First-principles data

Calculations on zinc blende cobalt mononitride with DFT-PBEsol yield a volume per atom of 9.2 Å^3/atom.
In the lab, MnPtSn (F-43m) shows a volume of 20.48 Å³/atom (diffraction). With SevenNet-l3i5 (machine-learned potential), we obtain for half-Heusler MnPtSn in F-43m a volume per atom of 20.1 Å^3/atom.